Calculated properties

Ti3Ni2Si4 in C2/m was studied in r²SCAN, where its a equals 9.269 Å, its cell parameter along the b axis equals 3.838 Å and its c lattice constant equals 7.347 Å.

Within GGA-PBEsol, Au substituting for Ni in Co2Pt3Ni in P4/mmm (12.5% Au) is found to have an a of 2.677 Å, a c lattice constant of 21.89 Å, an average distance from the dopant site to its 12 nearest neighbors of 2.703 Å and a volumetric strain based on volume per atom of 1.238 %.

Within r²SCAN, an In dopant on a Sc site (site 3 of 3) in Sc5Ti3N8 in R-3m (substitution level 1/10) is found to have an a of 6.208 Å, a c lattice constant of 15.30 Å, an average distance from the dopant site to its 6 nearest neighbors of 2.276 Å and a volumetric strain based on volume per atom of 0.935 %.

Within r²SCAN, an Ag dopant on an In site in CoPdAu2In in P3m1 (substitution level 1/6) is found to have an a of 4.304 Å, a c lattice constant of 5.661 Å, an average distance from the dopant site to its 11 nearest neighbors of 2.944 Å and a volumetric strain based on volume per atom of -0.349 %.

Within GGA-PBEsol, a Fe dopant on a Co site in CoPt3 in I4/mmm (substitution level 1/8) is found to have an a of 3.827 Å, a c lattice constant of 7.704 Å, an average distance from the dopant site to its 12 nearest neighbors of 2.714 Å and a volumetric strain based on volume per atom of 0.229 %.

ordered In0.75Al0.25As in Pm was studied in r²SCAN, where its a equals 8.525 Å, its cell parameter along the b axis equals 4.258 Å and its c lattice constant equals 11.89 Å.

Within r²SCAN, a Cu dopant on an Ir site (site 2 of 2) in VMoIr6 in P-6m2 (16.7% Cu doping) is found to have an a of 5.427 Å, a c lattice constant of 4.335 Å, an average distance from the dopant site to its 12 nearest neighbors of 2.684 Å and a volumetric strain based on volume per atom of -1.617 %.

Within GGA-PBEsol, a Cd dopant on a Sn site (next to 4 In, 6 Mg and 2 Sn) in Mg3In2Sn3 in P-1 (substitution level 1/12) is found to have an a of 4.295 Å, a cell parameter along the b axis of 4.489 Å, a c lattice constant of 10.33 Å, an average distance from the dopant site to its 12 nearest neighbors of 3.194 Å and a volumetric strain based on volume per atom of -0.582 %.

PtPdTe2Se2 in P2_1/c was studied in r²SCAN+rVV10, where its a equals 6.416 Å, its cell parameter along the b axis equals 6.369 Å and its c lattice constant equals 6.434 Å.

D019 MoCo3 in P6_3/mmc was studied in GGA-PBEsol, where its a equals 5.039 Å and its c lattice constant equals 4.030 Å. Measurements on it find a = 5.125, c = 4.113 Å (quoted from experiment).

Within r²SCAN+D3(BJ), a Se dopant on a Te site (site 2 of 3) in HfPd2Te6 in P-3m1 (substitution level 1/24) is found to have an a of 4.004 Å, a c lattice constant of 17.32 Å, an average distance from the dopant site to its 3 nearest neighbors of 2.588 Å and a volumetric strain based on volume per atom of -0.883 %.

Within r²SCAN, Zn substituting for Cd in CdSnAsSb in R3m (1 in 7) is found to have an a of 4.447 Å, a c lattice constant of 21.82 Å, an average distance from the dopant site to its 4 nearest neighbors of 2.566 Å and a volumetric strain based on volume per atom of -1.671 %.

Within GGA-PBEsol, a Sm dopant on a La site in LaSb5O12 in R-3m (substitution level 1/4) is found to have an a of 7.304 Å, a c lattice constant of 16.39 Å, an average distance from the dopant site to its 12 nearest neighbors of 2.646 Å and a volumetric strain based on volume per atom of -0.625 %.

ordered InTe0.5S0.5 in Cm was studied in r²SCAN+D3(BJ), where its a equals 7.116 Å, its cell parameter along the b axis equals 4.110 Å, its c lattice constant equals 8.832 Å, its theoretical density equals 5.196 g/cm^3, its mean nearest-neighbor separation equals 2.688 Å and its mean separation ⟨d⟩ between indium and its 4 closest neighbors equals 2.714 Å.

A Hf dopant on a Ti site (site 3 of 3) in Ti3SiO8 in Pm (substitution level 1/6) was studied in HSE, where its a equals 5.851 Å, its cell parameter along the b axis equals 3.696 Å, its c lattice constant equals 8.788 Å, its average distance from the dopant site to its 5 nearest neighbors equals 2.001 Å and its volumetric strain based on volume per atom equals 3.408 %.

Within r²SCAN, a Sb dopant on a P site in ordered BeGe0.5Si0.5P2 in I-4 (substitution level 1/16) is found to have an a of 5.199 Å, a c lattice constant of 10.36 Å, an average distance from the dopant site to its 4 nearest neighbors of 2.436 Å and a volumetric strain based on volume per atom of 2.576 %.

Pb substituting for Sn in Cu10Sn3 in P63/m (1 in 6) was studied in r²SCAN, where its a equals 7.307 Å, its c lattice constant equals 7.902 Å, its average distance from the dopant site to its 13 nearest neighbors equals 2.827 Å and its volumetric strain based on volume per atom equals 1.127 %.

A Zr dopant on a U site in USb in Fm-3m (substitution level 1/16) was studied in GGA-PBEsol, where its a equals 6.070 Å, its average distance from the dopant site to its 6 nearest neighbors equals 2.968 Å and its volumetric strain based on volume per atom equals -1.028 %.

Within r²SCAN, a Sb dopant on a Te site in Cd3S2Te in Fdd2 (substitution level 1/4) is found to have an a of 8.634 Å, a cell parameter along the b axis of 26.01 Å, a c lattice constant of 12.09 Å, an average distance from the dopant site to its 4 nearest neighbors of 2.767 Å and a volumetric strain based on volume per atom of -0.120 %.

Within GGA-PBEsol, a Sc dopant on a Ca site in CaMg2La in Fm-3m (substitution level 1/8) is found to have an a of 7.789 Å, an average distance from the dopant site to its 8 nearest neighbors of 3.266 Å and a volumetric strain based on volume per atom of -1.745 %.

Ir3Zn2 in R-3m was studied in GGA-PBEsol, where its a equals 2.732 Å, its c lattice constant equals 31.90 Å, its theoretical density equals 17.09 g/cm^3, its mean nearest-neighbor separation equals 2.638 Å and its min. internuclear distance equals 2.634 Å.

Within r²SCAN, a P dopant on a Cu site in stannite Cu2ZnSnS4 (substitution level 1/8) is found to have an a of 5.415 Å, a c lattice constant of 11.09 Å, an average distance from the dopant site to its 4 nearest neighbors of 2.486 Å and a volumetric strain based on volume per atom of 2.443 %.

Within r²SCAN, Sc substituting for Zr (site 1 of 2) in Zr3Ir2NiZn2Ga in Cm (1 in 9) is found to have an a of 7.096 Å, a cell parameter along the b axis of 12.39 Å, a c lattice constant of 3.383 Å, an average distance from the dopant site to its 13 nearest neighbors of 2.975 Å and a volumetric strain based on volume per atom of -0.193 %.

Within r²SCAN, Ti2NbCN2 in I4mm is found to have an a of 3.057 Å, a c lattice constant of 13.04 Å, a theoretical density of 6.234 g/cm^3, a mean nearest-neighbor separation of 2.111 Å and a min. internuclear distance of 2.045 Å.